Simulation summary

Calculations on SnTe (Pnma) (biaxial ε∥ = +2.4%, (100) plane) with HSE yield a calculated minimum direct energy gap of 1.008 eV. Experiment gives unstrained SnTe (rock salt, Fm-3m) a band gap of 0.18 eV.
With LDA, we obtain for C6H6AlIO2 (P-1) (pressurized to 2 GPa) a calculated minimum direct energy gap of 2.819 eV.